Simulation summary

At the r2SCAN+U level, vanadium(II) fluoride (Pnma) (temperature: 300) (remark: without scattering by spins) shows a lattice thermal conductivity along the most conductive direction at room temperature (BTE, r2SCAN+U) of 25.85 W/(m·K), a directionally averaged isotopically pure lattice thermal conductivity κ_lat at room temperature from the Boltzmann transport equation with r²SCAN+U of 13.50 W/(m·K), a lattice thermal conductivity along the a axis at room temperature from the Boltzmann transport equation with r2SCAN+U of 6.97 W/(m·K), a lattice contribution to the thermal conductivity along b at room temperature (Peierls–Boltzmann equation, r2SCAN with a Hubbard U correction) of 7.69 W/(m·K) and a phonon thermal conductivity in the c direction at room temperature from the BTE with r2SCAN+U force constants of 25.85 W/(m·K). According to r2SCAN+U, CuCo2AuO4 (P-6m2) (temperature: 300) has a lattice thermal conductivity along the most conductive direction at room temperature (BTE, r2SCAN+U) of 80.77 W/(m·K), a directionally averaged isotopically pure lattice thermal conductivity κ_lat at room temperature from the Boltzmann transport equation with r²SCAN+U of 66.26 W/(m·K), a 4-phonon to total scattering rate ratio τ_4ph⁻¹/τ_tot⁻¹ for heat-carrying modes (phonon BTE, r2SCAN+U, 300 K) of 7.2 %, a mean free path at which the normalized cumulative κ_ph reaches 0.5 at room temperature in r²SCAN+U BTE calculations of 82.5 nm, a lattice thermal conductivity along the a axis at room temperature from the Boltzmann transport equation with r2SCAN+U of 80.77 W/(m·K) and a lattice contribution to the thermal conductivity along b at room temperature (Peierls–Boltzmann equation, r2SCAN with a Hubbard U correction) of 80.77 W/(m·K). At the r2SCAN+U level, ZnNi₃O₄ (Pm3̄m) (temperature: 300) (remark: without scattering by spins) shows a lattice thermal conductivity along the most conductive direction at room temperature (BTE, r2SCAN+U) of 28.66 W/(m·K), a directionally averaged isotopically pure lattice thermal conductivity κ_lat at room temperature from the Boltzmann transport equation with r²SCAN+U of 29.34 W/(m·K), a lattice thermal conductivity along the a axis at room temperature from the Boltzmann transport equation with r2SCAN+U of 28.66 W/(m·K), a lattice contribution to the thermal conductivity along b at room temperature (Peierls–Boltzmann equation, r2SCAN with a Hubbard U correction) of 28.66 W/(m·K) and a phonon thermal conductivity in the c direction at room temperature from the BTE with r2SCAN+U force constants of 28.66 W/(m·K). At the r2SCAN+U level, Mg₂MnF₆ (P4₂/mnm) (temperature: 300) (remark: without scattering by spins) shows a lattice thermal conductivity along the most conductive direction at room temperature (BTE, r2SCAN+U) of 10.11 W/(m·K), a directionally averaged isotopically pure lattice thermal conductivity κ_lat at room temperature from the Boltzmann transport equation with r²SCAN+U of 9.07 W/(m·K), a lattice thermal conductivity along the a axis at room temperature from the Boltzmann transport equation with r2SCAN+U of 8.43 W/(m·K), a lattice contribution to the thermal conductivity along b at room temperature (Peierls–Boltzmann equation, r2SCAN with a Hubbard U correction) of 8.43 W/(m·K) and a phonon thermal conductivity in the c direction at room temperature from the BTE with r2SCAN+U force constants of 10.11 W/(m·K). According to r2SCAN+U, RbCoMn2O6 (P-31m) (temperature: 300) (remark: without scattering by spins) has a lattice thermal conductivity along the most conductive direction at room temperature (BTE, r2SCAN+U) of 38.48 W/(m·K), a directionally averaged isotopically pure lattice thermal conductivity κ_lat at room temperature from the Boltzmann transport equation with r²SCAN+U of 26.23 W/(m·K), a lattice thermal conductivity along the a axis at room temperature from the Boltzmann transport equation with r2SCAN+U of 38.48 W/(m·K), a lattice contribution to the thermal conductivity along b at room temperature (Peierls–Boltzmann equation, r2SCAN with a Hubbard U correction) of 38.48 W/(m·K) and a phonon thermal conductivity in the c direction at room temperature from the BTE with r2SCAN+U force constants of 1.58 W/(m·K). At the r2SCAN+U level, Mg3NiO4 (Pm-3m) (temperature: 300, grain: 20) (remark: without scattering by spins) shows a lattice thermal conductivity along the most conductive direction at room temperature (BTE, r2SCAN+U) of 38.87 W/(m·K), a directionally averaged isotopically pure lattice thermal conductivity κ_lat at room temperature from the Boltzmann transport equation with r²SCAN+U of 40.99 W/(m·K), a lattice thermal conductivity along the a axis at room temperature from the Boltzmann transport equation with r2SCAN+U of 38.87 W/(m·K), a lattice contribution to the thermal conductivity along b at room temperature (Peierls–Boltzmann equation, r2SCAN with a Hubbard U correction) of 38.87 W/(m·K) and a phonon thermal conductivity in the c direction at room temperature from the BTE with r2SCAN+U force constants of 38.87 W/(m·K). At the r2SCAN+U level, SrV4O9 (P4/n) (temperature: 300) (remark: without scattering by spins) shows a lattice thermal conductivity along the most conductive direction at room temperature (BTE, r2SCAN+U) of 9.22 W/(m·K), a directionally averaged isotopically pure lattice thermal conductivity κ_lat at room temperature from the Boltzmann transport equation with r²SCAN+U of 7.39 W/(m·K), a lattice thermal conductivity along the a axis at room temperature from the Boltzmann transport equation with r2SCAN+U of 9.22 W/(m·K), a lattice contribution to the thermal conductivity along b at room temperature (Peierls–Boltzmann equation, r2SCAN with a Hubbard U correction) of 9.22 W/(m·K) and a phonon thermal conductivity in the c direction at room temperature from the BTE with r2SCAN+U force constants of 3.61 W/(m·K). In experiments on TiO2 (I41/amd), the thermal conductivity is 13.9 W/(m K) (film, 345 nm, in the basal plane, 295 K, beam-offset time-domain thermoreflectance). According to r2SCAN+U, anatase TiO2 (I41/amd) (temperature: 300) has a lattice thermal conductivity along the most conductive direction at room temperature (BTE, r2SCAN+U) of 13.89 W/(m·K), a directionally averaged isotopically pure lattice thermal conductivity κ_lat at room temperature from the Boltzmann transport equation with r²SCAN+U of 11.67 W/(m·K), a 4-phonon to total scattering rate ratio τ_4ph⁻¹/τ_tot⁻¹ for heat-carrying modes (phonon BTE, r2SCAN+U, 300 K) of 10.4 %, a mean free path at which the normalized cumulative κ_ph reaches 0.5 at room temperature in r²SCAN+U BTE calculations of 26.3 nm, a lattice thermal conductivity along the a axis at room temperature from the Boltzmann transport equation with r2SCAN+U of 13.89 W/(m·K) and a lattice contribution to the thermal conductivity along b at room temperature (Peierls–Boltzmann equation, r2SCAN with a Hubbard U correction) of 13.89 W/(m·K).